Computed values

Q: What does r²SCAN give for rock-salt AgBr (-0.5% isotropic strain within the (111) plane)?
A: The mean atomic volume is 24.1 Å^3/atom.
Measurements on unstrained AgBr (Fm-3m) find a volume of 24.04 Å³/atom (diffraction).

Task: estimate the revPBE result for AgCl (F-43m, #216).
Answer: calculated band-gap energy 1.30 eV
Experiment gives AgCl (Fm-3m) a band gap of 3.25 eV (0 K, indirect).

Q: What does GGA-PBE give for AgTaO₃ (Pm-3m, #221) (+4.5% isotropic strain within the (001) plane)?
A: The mean atomic volume is 13.7 Å^3/atom.
Measurements on unstrained AgTaO3 (R3c) find a volume of 12.10 Å³/atom (diffraction).

Q: What does rev-vdW-DF2 give for TiSnTe₄ (P2/m, #10)?
A: The mass per unit volume is 6.280 g/cm3, the average nearest-neighbour interatomic distance is 2.808 Å, the length of lattice vector a is 6.281 Å, the length of lattice vector b is 3.881 Å, the c is 7.353 Å and the cell angle beta (conventional cell) is 92.94 deg.

Q: What does GGA-PBE give for Sn₃Si₅ (Pm, #6) (lattice parameters set to Ge₃Si₅ values)?
A: The electronic DOS in a window of about ±0.4 eV centered on the Fermi energy is 0.275 states/eV per atom.

Q: What does TPSS give for AlB₃N₄ (Pmm2, #25) (at a pressure of 8 GPa)?
A: The calculated minimum direct band gap is 2.634 eV.

Task: estimate the rev-vdW-DF2 result for a sheet of PtSSe (+1.6% biaxial strain in its plane) (remark: without LO-TO splitting).
Answer: top zone-centre optical mode 311 cm-1

Task: estimate the SevenNet-l3i5 (machine-learned potential) result for L10 NbIr.
Answer: mean atomic volume 16.2 Å^3/atom
As measured, it has a volume of 15.68 Å³/atom (diffraction).